Simulation summary

Compound; Symmetry; Theory; Remark; Volume [Å³ per atom]; experiment
CoSb2O6; P-31m; MACE-MPA-0 (machine-learned potential); not the ground state; 12.2; CoSb2O6 (P42/mnm): volume 11.14 Å³/atom (diffraction)
ordered Al0.5Ga0.5PS3Se; P1; r²SCAN; -; 23.7; -
IrPTe; P21/c; optPBE-vdW; -; 20.0; -
ScCu2Ga3; P6/mmm; GGA-PBEsol; -; 15.1; -
Mg4La2PtCu; Amm2; GGA-PBEsol; -; 22.7; -
ordered In0.5Ga0.5BAsP; P1; MACE-MPA-0+D3(BJ) (machine-learned potential); -; 17.5; -
HfTiO4; P4/nbm; GGA-PBEsol; -; 10.3; -
CaIrGaAl; C2/m; PET-OMAD-S (machine-learned potential); -; 19.1; -
Ti4SiBi2; I4/mcm; r²SCAN; -; 19.4; -
TaMnCoGa; F-43m; MACE-MPA-0 (machine-learned potential); -; 13.3; -
ordered Mg0.25Cd0.5Zn0.25Te0.25S0.75; Cm; LDA; -; 24.4; -
V2MoNi; P4/mmm; r²SCAN; -; 13.1; -
hexagonal-diamond Ge; P63/mmc; TPSS; -; 23.7; Ge (Fd-3m): volume 22.63 Å³/atom (diffraction)
Ca2ZnNBi; P21/m; r²SCAN; -; 22.6; -
Nb3Co; Pm-3n; MACE-MPA-0 (machine-learned potential); -; 16.2; -
Pd4AuCu; P4/mmm; PET-OMat-S (machine-learned potential); -; 15.2; -
Ca3Tl4Al2; C2/m; WC; -; 25.5; -
Ti2TaZn6; P6/mmm; PET-MAD-S 1.6 (machine-learned potential); -; 14.9; -
In5GaSe3S3; Cm; r²SCAN+D3(BJ); -; 27.2; -
NiAs-type PtSn; P63/mmc; PET-OMat-S (machine-learned potential); -; 20.8; volume 19.91 Å³/atom (diffraction)
La2Y3; R-3m; GGA-PBEsol; -; 32.2; -
Nb5MoPt2; P-4m2; GGA-PBEsol; -; 16.6; -
MoAl; Fd-3m; r²SCAN; -; 14.9; -
Pd6Al; R-3; EAM (force field); -; 15.0; -